Sr2NbSnO6 in I4/m | HSE06 (remark: without LO-TO splitting) | top optical phonon: 600 cm⁻¹
V4AgCuC2 in P-6m2 | PBEsol | bulk modulus: 183 GPa
WSSe in P-6m2, +1.2% shear strain between [1-100] and [0001] | r²SCAN+D3(BJ) | energy relative to the unstrained cell: 0.148 meV/atom | shear stress: 0.204 GPa
CrIr3 in Pm-3m | HSE06 (remark: doubtful) | density of states within about 0.2 eV of the Fermi level: 0.502 states/eV per atom | spin polarisation near the Fermi level: 38.28 % | largest spin moment on one atom: 2.990 μB
Ga3AlAsSb3 in P3m1, -3% axial strain in the [11-20] direction | PBEsol | density of states within about 0.2 eV of the Fermi level: 0.034 states/eV per atom | energy relative to the unstrained cell: 6.717 meV/atom | uniaxial stress, positive in tension: -2.705 GPa
MgCdS2 in P-4m2, biaxially strained by -3.6% in the (001) plane, cell otherwise fixed | HSE06 | calculated smallest direct gap: 3.248 eV
GaAlB2N4 in Amm2 | r²SCAN (remark: without LO-TO splitting) | top optical phonon: 952 cm⁻¹
Sr2Cr2OTe2F2 in I4/mmm, at 12 GPa | PBEsol+DMFT | largest lasting moment of a d shell in the paramagnet: 3.807 μB | largest instantaneous moment of a d shell: 3.937 μB
BaC2N2S2 in C2/c | r²SCAN | highest zone-centre vibration of the computed cell: 2098 cm⁻¹
HGaO2 in R3m | PBEsol | volume: 8.7 Å³ per atom [observed: HGaO2 (Pnma): volume = 8.22 Å³/atom (293 K, diffraction)]
Mg3CdO4 in Pmmm, uniaxial [100] strain of +1.5%, laterally clamped | LDA | mean electronic relative permittivity: 3.904 | long-wavelength refractive index (mean over directions): 1.976
ScPtAl in P-62m | PET-MAD-S 1.6 (machine-learned potential) | lowest optical phonon at the zone centre (negative if imaginary): 95.64 cm⁻¹
MoSi2-type Au2Al in I4/mmm, +1.6% axial strain in the [110] direction | r²SCAN | calculated band gap: 0.00 eV [observed: unstrained Au2Al (phase not stated): band gap = 0 eV (metallic, no gap)]
NaKPdC2 in P3m1 | PBEsol (remark: without LO-TO splitting) | top optical phonon: 1832 cm⁻¹
TiVSi in P4/nmm, -1% axial strain in the [100] direction | HSE06 (remark: without LO-TO splitting) | top optical phonon: 418 cm⁻¹
wolframite-type scandium tantalate, +1% axial strain in the [100] direction | r²SCAN | lattice constant a: 4.855 Å | lattice constant b: 5.664 Å | lattice constant c: 5.094 Å | density: 6.877 g/cm³ | mean distance to the nearest neighbour: 1.953 Å | shortest distance from Sc to its first shell of neighbours: 2.081 Å
Ta2WRu in Fm-3m | rMS-RPBEl | calculated band gap: 0.00 eV
LiTaIrIn in F-43m | PBEsol | volume: 15.5 Å³ per atom
RuPdZn2 in Fm-3m | PBEsol | bulk modulus: 190 GPa
CoNi5 in P4/mmm, -1.6% axial strain in the [110] direction | r²SCAN | lowest optical phonon at the zone centre (negative if imaginary): 109.0 cm⁻¹
Ta2NbN3 in Cm | r²SCAN | density of states within about 0.2 eV of the Fermi level: 0.034 states/eV per atom
Ti4Pt4Pb3Si in Amm2 | TASK | calculated smallest direct gap: 0.764 eV
In4AsP3 in Pm-3m, uniaxial [110] strain of +2%, laterally clamped | HSE06 (remark: doubtful: the k-mesh, or the interpolation on it, may be too coarse) | density of states within about 0.2 eV of the Fermi level: 0.364 states/eV per atom
Rb2LuGaBr5Cl in P1 | r²SCAN | volume: 35.2 Å³ per atom